Q: What does r²SCAN give for Cd1 Zn9 (Amm2, #38) (under 2.5 GPa)?
A: The unit-cell edge length a is 4.415 Å, the lattice constant b is 2.751 Å, the cell parameter along the c axis is 23.98 Å, the ρ is 7.992 g cm⁻³ and the mean distance to the closest neighbouring atom is 2.685 Å.

Q: What does rVV10 give for Al1 B1 N2 (Amm2, #38)?
A: The unit-cell edge length a is 6.569 Å, the lattice constant b is 2.789 Å, the cell parameter along the c axis is 15.01 Å, the ρ is 2.383 g cm⁻³, the mean distance to the closest neighbouring atom is 1.564 Å and the minimum first-shell distance around N is 1.388 Å.

Task: estimate the PBE+U result for Ba1 Mn1 O5 Sr2 (I4/mcm, #140).
Answer: unit-cell edge length a 7.015 Å and cell parameter along the c axis 11.64 Å

Q: What does GGA-PBE give for C3 Cr17 Y2 (R-3m, #166)?
A: The unit-cell edge length a is 8.697 Å and the cell parameter along the c axis is 12.62 Å.

Task: estimate the r²SCAN result for Hf3 N4 Ti1 (Pm-3m, #221) (biaxial ε$_∥$ = +2%, (111) plane).
Answer: unit-cell edge length a 4.496 Å, ρ 11.70 g cm⁻³, mean distance to the closest neighbouring atom 2.248 Å, minimum first-shell distance around Hf 2.248 Å, longest Hf–X distance (X = first-shell neighbor) 2.248 Å and lattice strain perpendicular to the (111) planes -1.595 %

Task: estimate the GGA-PBEsol result for Sc4GaN5 (R-3m).
Answer: unit-cell edge length a 3.142 Å, cell parameter along the c axis 38.00 Å, ρ 4.899 g cm⁻³ and mean distance to the closest neighbouring atom 2.206 Å

Q: What does GGA-PBE give for N2 Nb1 V1 (P3m1, #156) (biaxial ε$_∥$ = +1%, (0001) plane)?
A: The unit-cell edge length a is 2.892 Å, the cell parameter along the c axis is 11.04 Å, the ρ is 7.133 g cm⁻³, the mean distance to the closest neighbouring atom is 2.147 Å, the minimum first-shell distance around Nb is 2.198 Å and the longest Nb–X distance (X = first-shell neighbor) is 2.245 Å.

Q: What does r²SCAN give for Mo1 N2 Ru1 (P3m1, #156)?
A: The unit-cell edge length a is 2.898 Å, the cell parameter along the c axis is 11.19 Å, the ρ is 9.180 g cm⁻³, the mean distance to the closest neighbouring atom is 2.080 Å, the minimum first-shell distance around N is 1.936 Å and the longest N–X distance (X = first-shell neighbor) is 2.297 Å.

Measurements on CrO3 (Ama2) find a = 5.743, b = 8.557, c = 4.789 Å (diffraction, on the paper's own axes) and a density of 2.74 g/cm³.
Task: estimate the PBE+D3(BJ) result for CrO3 (Ama2).
Answer: unit-cell edge length a 5.749 Å, lattice constant b 8.479 Å, cell parameter along the c axis 4.783 Å, ρ 2.849 g cm⁻³, mean distance to the closest neighbouring atom 1.626 Å and minimum first-shell distance around O 1.581 Å

As measured, unstrained Fe2 O3 (hexagonal, R-3c) has a density of 5.24 g/cm³. As measured, unstrained Fe2 O3 (α, hematite, R-3c) has a = 5.036, c = 13.749 Å.
Task: estimate the GGA-PBEsol result for Fe2 O3 (R-3c, #167) (biaxial ε$_∥$ = -3%, (0001) plane).
Answer: unit-cell edge length a 4.587 Å, cell parameter along the c axis 13.77 Å, ρ 6.343 g cm⁻³, mean distance to the closest neighbouring atom 1.861 Å, minimum first-shell distance around O 1.861 Å and longest O–X distance (X = first-shell neighbor) 1.944 Å

Task: estimate the GGA-PBEsol result for Ge1 Si1 (Pmma, #51) (under 1.5 GPa).
Answer: unit-cell edge length a 3.903 Å, lattice constant b 3.914 Å, cell parameter along the c axis 5.517 Å, ρ 3.969 g cm⁻³, mean distance to the closest neighbouring atom 2.374 Å and minimum first-shell distance around Si 2.355 Å

Measurements on PbCO3 (oP20, Pnma) find a = 5.19 Å (on the paper's own axes). Measurements on unstrained PbCO3 (cerussite, aragonite type, Pnma) find a density of 6.55 g/cm³ (specific gravity).
Q: What does GGA-PBE give for cerussite (PbCO$_3$) (Pnma, #62) (biaxial ε$_∥$ = +2%, (001) plane)?
A: The unit-cell edge length a is 6.408 Å, the lattice constant b is 5.342 Å, the cell parameter along the c axis is 8.387 Å, the ρ is 6.183 g cm⁻³, the mean distance to the closest neighbouring atom is 1.556 Å and the minimum first-shell distance around Pb is 2.570 Å.

Q: What does GGA-PBEsol give for Co1 La2 O4 (I4/mmm, #139) (biaxial ε$_∥$ = +1.2%, (001) plane)?
A: The unit-cell edge length a is 3.811 Å, the cell parameter along the c axis is 12.55 Å, the ρ is 7.300 g cm⁻³, the mean distance to the closest neighbouring atom is 2.119 Å, the minimum first-shell distance around O is 1.906 Å and the longest O–X distance (X = first-shell neighbor) is 2.328 Å.

As measured, CaMg2Sb2 (P-3m1) has a = 4.649, c = 7.561 Å (polycrystal, powder X-ray diffraction) and a density of 3.95 g/cm³ (Al2CaSi2 type, direct density measurement).
Task: estimate the GGA-PBEsol result for CaMg2Sb2 (P-3m1).
Answer: unit-cell edge length a 4.642 Å, cell parameter along the c axis 7.463 Å, ρ 3.960 g cm⁻³, mean distance to the closest neighbouring atom 2.920 Å, minimum first-shell distance around Mg 2.843 Å and longest Mg–X distance (X = first-shell neighbor) 2.913 Å

Q: What does GGA-PBEsol give for B4 Co1 Lu2 Ru5 (Cmmm, #65)?
A: The unit-cell edge length a is 5.435 Å, the lattice constant b is 9.143 Å, the cell parameter along the c axis is 5.952 Å, the ρ is 10.75 g cm⁻³, the mean distance to the closest neighbouring atom is 2.267 Å and the minimum first-shell distance around Co is 2.099 Å.

Q: What does GGA-PBE give for KS4Cl (F-43m) (at 4.5 GPa)?
A: The unit-cell edge length a is 8.869 Å, the ρ is 1.931 g cm⁻³, the mean distance to the closest neighbouring atom is 2.534 Å and the average S-site bond length (first coordination sphere) is 2.315 Å.